Calculated properties

YAl2N3 (P3m1)
functional: DFT-LDA
remark: without LO-TO splitting
highest Γ-point phonon frequency: 788 1/cm

TiC2 (titanium dicarbide) (P6/mmm, #191)
functional: GGA-PBE
remark: doubtful
unscreened plasma energy averaged over polarisation directions: 5.719 eV
Drude ħω_p (ab-plane component): 6.092 eV
c-axis Drude plasma frequency: 4.890 eV

HfTiN2 (P-6m2), -3% biaxial strain in the (10-10) plane, other dimensions held
functional: GGA-PBE
magnetic moment: 0.1 μB/atom

NbWMo2Se8 (Pmm2, #25)
functional: optB88-vdW
remark: doubtful: it includes the strain energy of another functional's geometry
formation enthalpy: -0.6 eV per atom

KTaO3 (potassium metatantalate) (R-3, #148)
functional: GGA-PBEsol
formation enthalpy: -2.7 eV per atom
experiment: KTaO3 (perovskite, Pm-3m): formation enthalpy = -1408 kJ/mol (powder, calorimetry)

ordered Hf0.75Ti0.25N (C2/m, #12), (010) biaxial strain, ε = +1.5%
functional: PET-OMat-S (machine-learned potential)
strain energy: 7.120 meV/atom
average in-plane normal stress (+ tensile, − compressive): 6.684 GPa

ordered YSc1.5Al0.5N3 (C2/m, #12)
functional: PET-OMAD-S+D3(BJ) (machine-learned potential)
V/N: 11 Å3/atom

NaBiGe2P4 (I-4, #82)
functional: PET-OMat-S (machine-learned potential)
elastic constant C11: 99.44 GPa
elastic constant C12: 44.06 GPa
elastic constant C13: 37.39 GPa
elastic constant C33: 33.45 GPa
elastic constant C44: 27.58 GPa